Computed values

LDA predicts that tetragonal ordered Ta₂.₅Nb₀.₅Sb (P4̄m2) ((001)-plane biaxial strain: +2%) has a density of states within about 0.2 eV of the Fermi level of 0.423 states/eV per atom.

PBE predicts that Ga3Li (Pm-3m) has a lattice constant a of 4.082 Å, a density of 5.275 g/cm³, a mean distance to the nearest neighbour of 2.887 Å, a shortest distance from Li to its first shell of neighbours of 2.887 Å and a longest distance from Li to its first shell of neighbours of 2.887 Å.

LDA predicts that tetragonal VAl (P4/mmm) has a density of states within about 0.2 eV of the Fermi level of 0.703 states/eV per atom, a mean Fermi velocity of 3.605 10⁵ m/s, an elastic constant C11 of 339.9 GPa, an elastic constant C12 of 34.45 GPa, an elastic constant C13 of 112.8 GPa and an elastic constant C33 of 258.3 GPa.

SevenNet-0 (machine-learned potential) predicts that hexagonal ScNi₅ (P6/mmm) ((101̄0)-plane biaxial strain: +2.4%) has a volume of 13.1 Å³/atom. Measurements on unstrained ScNi5 (P6/mmm) find a volume of 12.34 Å³/atom (diffraction).